First-principles data

According to DFT-r2SCAN, the (10-10) face of Mn2Ga2Si (P-3m1, trigonal) (10.4 Å thick layer) has a surface energy per unit area of 1.47 J/m^2.
At the TPSS level, Ca4GeTe2S3 (C2, monoclinic) shows a harmonic average of the effective mass of holes over crystal directions of 0.616 m_e and an enthalpy of mixing ΔH_mix from the I4 end members Ca4GeS5 and Ca4GeTe5 of 64.56 meV/atom.
According to DFT-r2SCAN, the (11-20) face of Y2PtTe (R-3m, rhombohedral) (6.1 Å thick layer) has an E_vac − E_CBM of 3.14 eV.
At the DFT-HSE06 level, the (100) face of Ni2ZrGe2 (I4/mmm, tetragonal) (5.7 Å thick layer) (remark: doubtful: it includes the strain energy of another functional's geometry) shows a surface energy per unit area of 2.05 J/m^2.
At the DFT-HSE06 level, the point defect Cu_Zn (site 2 of 2) in ordered ZnSn0.5Ge0.5P2 (I-4, tetragonal) (x_Cu = 6.25%) shows a computed max. energy gap near E_F of 1.731 eV and a computed energy of the lowest unoccupied state relative to the highest occupied state of 0.000 eV.
According to HISS, the (010) face of Na2CN2 (C2/m, monoclinic) (19.8 Å thick layer) has a computed smallest direct gap of 4.511 eV.
According to DFT-r2SCAN, the point defect Fe_Ru in BaRuO3 (P63mc, hexagonal) (x_Fe = 16.7%) has a cell length a of 5.741 angstrom and a lattice constant c of 5.004 angstrom.
According to SevenNet-l3i5+D3(BJ) (machine-learned potential), the point defect Cl_Br⁰ in Cs2BrClF2 (I4mm, tetragonal) (30-atom simulation cell, with respect to the elemental phases) has a defect formation enthalpy ΔH_f of 0.29 eV.
According to DFT-PBEsol, the (110) face of Sn3Te (P4/mmm, tetragonal) (9.2 Å thick layer) has a workfunction of 4.03 eV.
According to DFT-PBEsol, the (100) face of Pt3Cu4 (I4/mmm, tetragonal) (4.1 Å thick layer) has a surface energy per unit area of 2.14 J/m^2.
According to DFT-HSE06, the (110) face of YAu8Al2 (C2/m, monoclinic) (4.0 Å thick layer) has a computed energy gap of 0.00 eV.
At the DFT-PBEsol level, Na substituting for Al in theta-Al2Cu (I4/mcm) (25% Na) shows a D(E) averaged from about 0.4 eV below to about 0.4 eV above E_F of 0.324 states/eV per atom.
At the DFT-HSE06 level, the (100) face of SrCo2N2 (I4/mcm, tetragonal) (6.0 Å thick layer) shows a computed energy gap of 0.68 eV.
At the HISS level, the (100) face of MgTl2SiTe4 (I-42m, tetragonal) (8.3 Å thick layer) shows a computed energy gap of 1.59 eV.
According to DFT-r2SCAN, the (001) face of Nb6Mn5Ru (Immm, orthorhombic) (12.9 Å thick layer) has a surface energy per unit area of 2.88 J/m^2.
At the HSE06+D3 level, an ultrathin sheet of ordered HfS0.25Se1.5Te0.25 (Cm, monoclinic) (1-layer-thick film) shows a computed smallest direct gap of 0.966 eV.
At the r2SCAN0 level, CdHgTe2 (P3m1) shows a computed max. energy gap near E_F of 1.374 eV and a computed energy of the lowest unoccupied state relative to the highest occupied state of 1.374 eV.
According to DFT-PBEsol, AuSn2Sb (R-3m) has a compression modulus of 71 GPa.
According to OFR2, LaFeAl11 (P-1, triclinic) has a D(E) averaged from about 0.4 eV below to about 0.4 eV above E_F of 0.461 states/eV per atom.
At the HISS level, Sc2HfNiCu2Al3 (Amm2, orthorhombic) shows a D(E) averaged from about 0.2 eV below to about 0.2 eV above E_F of 0.330 states/eV per atom.
According to DFT-HSE06, the (001) face of Ag4Cu (C2/m, monoclinic) (11.4 Å thick layer) has a computed energy gap of 0.00 eV.
At the DFT-HSE06 level, the (110) surface of SnSTe (Imma) (8.3 Å film) shows a computed energy gap of 0.79 eV.
At the HSE03 level, Mn2Ge (P63/mmc) shows a D(E) averaged from about 0.4 eV below to about 0.4 eV above E_F of 0.604 states/eV per atom, a spin polarization near E_F of -52.56 % and a maximum site-projected spin moment of 4.237 Bohr magnetons.
At the DFT-PBEsol level, the (100) face of BaRh2GaAs (I4mm, tetragonal) (4.2 Å thick layer) shows a D(E) averaged from about 0.2 eV below to about 0.2 eV above E_F of 0.649 states/eV per atom.
At the MS-B86bl level, CrIr2Zn (P4/mmm, tetragonal) shows a D(E) averaged from about 0.2 eV below to about 0.2 eV above E_F of 0.644 states/eV per atom and a Fermi-surface average of v_F of 5.151 10⁵ m/s.
At the DFT-HSE06 level, the point defect Se_P in ZnSnPSb (I212121, orthorhombic) (1 out of 8) shows a substitutional energy of 0.11 eV.
According to DFT-r2SCAN, the (10-10) surface of Rh2NiIn3 (P-3m1) (3.9 Å film) has an average nearest-neighbour interatomic distance of 2.595 angstrom, a film thickness t from the outermost nuclear positions of 3.056 angstrom and a shortest nearest-neighbor distance of 2.516 angstrom.
At the DFT-r2SCAN level, Ir3Al4 (C2/m, monoclinic) shows a cell length a of 7.297 angstrom, a length of lattice vector b of 4.213 angstrom, a lattice constant c of 7.173 angstrom, a mass per unit volume of 10.96 g cm⁻³, an average nearest-neighbour interatomic distance of 2.515 angstrom and an average nearest-neighbor distance around Ir (CN = 11) of 2.682 angstrom.
According to DFT-PBEsol, CsRbTe3 (Cmc21, orthorhombic) has an average volume per atom of 40.9 Å³ per atom.
In the lab, SmVO3 (Pm-3m) shows a volume of 11.77 Å³/atom (diffraction). According to DFT-PBEsol, perovskite SmVO3 has an average volume per atom of 11.0 Å³ per atom.
At the HSEsol level, the (100) face of LaRhNiAl2 (P4/nmm, tetragonal) (6.4 Å thick layer) shows a workfunction of 3.74 eV.
At the r2SCAN+SOC level, Ta8NiB6 (Amm2) (middle pair) shows a D(E) averaged from about 0.4 eV below to about 0.4 eV above E_F of 0.475 states/eV per atom.